Simulation summary

## Ni [Fm-3m]
PBE results
net moment: 0.64 μB/atom
experiment: saturation moment per atom 0.61 μB (fcc)

## LaFeO3 [R-3c]
WC results
net moment: 0.57 μB/atom
experiment: LaFeO3 (orthorhombic perovskite, Pnma): saturation moment per atom 0.0088 μB (single crystal, in a saturating field, weak ferromagnetic moment of canted antiferromagnet, bulk)

## Mo2Fe [Fmmm]
vdW-DF2 results
net moment: 0.72 μB/atom

## Pd2Ni3 [Immm]
PBEsol results
net moment: 0.55 μB/atom

## CdMnCl4 [C2/m], two-dimensional (2D) nanosheet, 2 layers
LDA+U results
net moment: 0.83 μB/atom

## CoAg [P-6m2], (11-20) facet, 4.0 Å film
PBEsol results
net moment: 0.90 μB/atom

## CoCu [P-6m2], (11-20) surface, 8.6 Å film
PBEsol results
net moment: 0.82 μB/atom

## Fe2CoNi2 [I4/mmm]
PBE results
net moment: 1.57 μB/atom

## CdMnTe2 [R3m]
PBE results
remark: not the ground state
net moment: 1.25 μB/atom

## WFe2Al [Fm-3m], (110) facet, 6.2 Å film
vdW-DF results
remark: not the ground state
net moment: 0.01 μB/atom

## L10 NiFe [P4/mmm]
PBEsol results
net moment: 1.60 μB/atom
experiment: NiFe (alloy, Fm-3m): saturation moment per atom 1.64 μB (magnetic induction)

## Fe3Sn, (0001)-oriented film, about 8 Å thick, with Ga for the outermost Sn
PBEsol results
net moment: 1.69 μB/atom

## L12 Ni3Fe [Pm-3m], (111) facet, 8.2 Å film
WC results
net moment: 1.22 μB/atom

## MnSO4 [Cmcm]
HSE06 results
net moment: 0.83 μB/atom

## FeGa [Pm-3m], (110) surface, 8.1 Å film
r2SCAN results
net moment: 1.33 μB/atom

## MgP2TiS6 [C2], two-dimensional (2D) nanosheet, 1 layer
PBE+D3(BJ) results
remark: not the ground state; doubtful: the smearing may have much effect on the result
net moment: 0.19 μB/atom